Formula, Symmetry, Functional, Elastic Debye temperature θD [K], expt.
Li2TlAsSe4, "I-42m, tetragonal", LDA, 153.2, -
TaAs2, "I4/mmm, tetragonal", PBEsol, 373.4, -
NaLi3H4Se4, "P2, monoclinic", PET-OMAD-S (machine-learned potential), 165.2, -
MgCrAlO4, "Imma, orthorhombic", rigid-ion Morse (force field), 611.0, -
Mg6SSe5, "C2/m, monoclinic", GAM, 370.2, -
Hf6Nb6SnSi3, R-3, MACE-MPA-0 (machine-learned potential), 333.7, -
AuAlS2, R-3m, PBEsol, 276.9, -
LaCu2Si2, "Fmmm, orthorhombic", PBEsol, 437.2, "LaCu2Si2 (I4/mmm): Debye temperature = 410 K (polycrystal, calorimetric, low-temperature specific heat by thermal relaxation)"
Ca6MoWO12, "R-3, rhombohedral", PET-MAD-S 1.6 (machine-learned potential), 466.1, -
YRhAu2, "I4/mmm, tetragonal", LDA, 270.3, -
Ba3Cu2Si4, "C2/m, monoclinic", PBEsol, 287.2, -
Zr2Rh2SbAs, "P-4m2, tetragonal", HSE06, 361.4, -
Sr2Ni4Mg3Zn3, "Cmmm, orthorhombic", PET-OMat-S (machine-learned potential), 309.6, -
Sc2SbS, "R-3m, rhombohedral", PBEsol, 387.4, -
ZnIn2S4, "P-42m, tetragonal", PBEsol, 266.2, -
SrAg2Te2, "I4/mmm, tetragonal", PBEsol, 168.8, -